Computed values

Ba2BiTaO6 (R-3), neutral O interstitial, 40-atom cell | DD-r2SCANH | theoretical largest E_g near the Fermi energy: 4.797 eV | theoretical ε(lowest unoccupied) − ε(highest occupied): 4.797 eV [experiment: Ba2BiTaO6 (R-3): band gap = 3.2 eV (film, 40 nm, optical absorption)]
In8P6AsSb (Amm2), neutral V_In (next to 4 P), supercell of 32 atoms | HSE06 | theoretical largest E_g near the Fermi energy: 0.928 eV | theoretical ε(lowest unoccupied) − ε(highest occupied): 0.000 eV
thortveitite-type indium germanate (C2/m) | B3PW91 | theoretical largest E_g near the Fermi energy: 4.132 eV | theoretical ε(lowest unoccupied) − ε(highest occupied): 4.132 eV [experiment: band gap = 4.43 eV]
AgSe2NbO7 (Cmcm), S_Se, 1 in every 8 substituted | HSE06+D3(BJ) | theoretical largest E_g near the Fermi energy: 3.060 eV | theoretical ε(lowest unoccupied) − ε(highest occupied): 3.060 eV [experiment: undoped AgSe2NbO7 (Cmcm): band gap = 3.12 eV (powder, 295 K, diffuse reflectance)]
magnesium zinc selenide MgZnSe2 (P3m1) | r2SCAN+rVV10 | theoretical largest E_g near the Fermi energy: 2.199 eV | theoretical ε(lowest unoccupied) − ε(highest occupied): 2.199 eV
CaRhF6 (R-3), La substituting for Ca, 1 in 4 | M08-HX (remark: doubtful) | theoretical largest E_g near the Fermi energy: 3.186 eV
Sr2H3NO6 (P-62m) | sX-LDA | theoretical largest E_g near the Fermi energy: 4.925 eV | theoretical ε(lowest unoccupied) − ε(highest occupied): 4.925 eV
WZ indium arsenide, Al_In, doped with 25% aluminum | CAM-B3LYP | theoretical largest E_g near the Fermi energy: 3.130 eV | theoretical ε(lowest unoccupied) − ε(highest occupied): 3.130 eV [experiment: InAs (wurtzite, P63mc): band gap = 0.48 eV (nanostructure, 10 K, polarized photocurrent spectroscopy)]